DFT results

At the r²SCAN level, the Gd-Y-In-Al compound GdYIn₂Al₄ [P4/mmm, #123] (1 + 1 superlattice) (remark: doubtful: it includes the strain energy of another functional's geometry) shows an E_f of -0.4 eV atom⁻¹.

According to GGA-PBEsol, the Ba-Sr-Pd compound Ba₂Sr₃Pd [Immm, #71] has an E_f of -0.2 eV atom⁻¹.

According to TM, the uranium bismuth telluride UBiTe [P4/nmm, #129] (remark: doubtful: it includes the strain energy of another functional's geometry) has an E_f of -0.5 eV atom⁻¹.

At the GGA-PBEsol level, AuZn2 [Fm-3m] shows an E_f of -0.1 eV atom⁻¹.

According to HSE, ReSTe [F-43m, #216] (remark: doubtful: it includes the strain energy of another functional's geometry) has an E_f of -0.5 eV atom⁻¹.

According to RPA@r2SCAN, tetragonal LaC₂ [I4/mmm, #139] (remark: doubtful: it includes the strain energy of another functional's geometry) has an E_f of -0.3 eV atom⁻¹. When LaC2 (I4/mmm) is measured, the formation enthalpy is -17 kcal/mol (298 K).

At the SCAN+rVV10 level, the V-Rh compound VRh [P4/mmm, #123] shows an E_f of -0.5 eV atom⁻¹.

At the r²SCAN level, the niobium carbide Nb₂C [P-3m1, #164] shows an E_f of -0.6 eV atom⁻¹. Experiment gives Nb2C (Co2N type) a formation enthalpy of -44.5 kcal/mol, or -0.643 eV/atom (298 K).

According to GGA-PBEsol, ordered Pd₂Al₁.₅Ga₁.₅ [P2/m, #10] (1 + 1 superlattice) has an E_f of -0.7 eV atom⁻¹.

According to HSE, ordered Si₀.₅Ge₀.₅S₂ [I-4, #82] (1 + 1 superlattice) has an E_f of -0.5 eV atom⁻¹.

According to PET-MAD-S 1.6 (machine-learned potential), AlGaSe3 [Pmm2] (1 + 1 superlattice) has an E_f of -0.9 eV atom⁻¹.

At the HSE level, the barium strontium magnesium oxide BaSrMg₂O₈ [C2, #5] (1 + 1 superlattice) shows an E_f of -1.7 eV atom⁻¹.

According to r²SCAN, the Cu-Pd-Au-Sn compound Cu₂PdAuSn₂ [I4mm, #107] (1 + 1 superlattice) has an E_f of -0.2 eV atom⁻¹.

At the GGA-PBEsol level, LaScW2Fe2 [Pmna] (2 + 2 superlattice) shows an E_f of 0.2 eV atom⁻¹.

According to GGA-PBEsol, the Ti-Co compound TiCo [Pm-3m, #221] has an E_f of -0.4 eV atom⁻¹. As measured, TiCo (Pm-3m) has a formation enthalpy of -82.6 kJ/mol (298 K, direct synthesis calorimetry).

According to r²SCAN, SiGe3C [Imm2] has an E_f of 0.4 eV atom⁻¹.

According to PET-OMat-S (machine-learned potential), the Fe-Mn-Pt compound Fe₂MnPt [P-6m2, #187] has an E_f of 0.0 eV atom⁻¹.

According to DFT-LDA, the Zr-Nb-Al compound ZrNbAl [P4/nmm, #129] (remark: doubtful: it includes the strain energy of another functional's geometry) has an E_f of -0.3 eV atom⁻¹.

According to WC, ZnHg₃SeSTe₂ [P3m1, #156] (1 + 1 superlattice) has an E_f of -0.2 eV atom⁻¹.

According to BEEF-vdW, hexagonal delafossite CuYO₂ has an E_f of -2.5 eV atom⁻¹.

According to MACE-MPA-0 (machine-learned potential), CrCu₂SbTe₄ [R-3m, #166] (2 + 2 superlattice) has an E_f of 0.1 eV atom⁻¹.

According to SevenNet-0 (machine-learned potential), ordered Ta₀.₅Nb₀.₅N [Pmm2, #25] (1 + 1 superlattice) has an E_f of -0.9 eV atom⁻¹.

At the optB88-vdW level, Al₂Co₂Ru₂NbTa [P-4m2, #115] (1 + 1 superlattice) (remark: doubtful: it includes the strain energy of another functional's geometry) shows an E_f of -0.5 eV atom⁻¹.

At the HSE level, the beryllium aluminum gallium telluride BeAlGaTe₄ [P1, #1] (2 + 2 superlattice) shows an E_f of -0.5 eV atom⁻¹.

At the DFT-LDA level, ordered Al₀.₅In₀.₅Se [P4/mmm, #123] (1 + 1 superlattice) shows an E_f of -0.4 eV atom⁻¹.

At the HSE level, Mg2Cd2SSe3 [Cm] shows an E_f of -1.1 eV atom⁻¹.

According to PET-OMat-S (machine-learned potential), Sn3Ge3S2Se2Te2 [Pmn21] (2 + 2 superlattice) has an E_f of -0.2 eV atom⁻¹.

According to r2SCAN-L, NpAlGa [P6/mmm] (1 + 1 superlattice) (remark: doubtful: it includes the strain energy of another functional's geometry) has an E_f of -0.3 eV atom⁻¹.

According to r²SCAN, Hf₄Sc₂AsP [C2/m, #12] (2 + 2 superlattice) has an E_f of -0.8 eV atom⁻¹.

According to HSE, the strontium magnesium nickel silicide SrMgNi₂Si₂ [P-3m1, #164] (remark: doubtful: it includes the strain energy of another functional's geometry) has an E_f of -0.5 eV atom⁻¹.

At the GGA-PBEsol level, the Pt-Sn-Pb compound Pt₁₀SnPb [Pmmm, #47] (1 + 1 superlattice) shows an E_f of -0.1 eV atom⁻¹.

According to PET-OMAD-S (machine-learned potential), the La-Ag-Au-In compound La₂AgAuIn₆ [P4mm, #99] (2 + 2 superlattice) has an E_f of -0.4 eV atom⁻¹.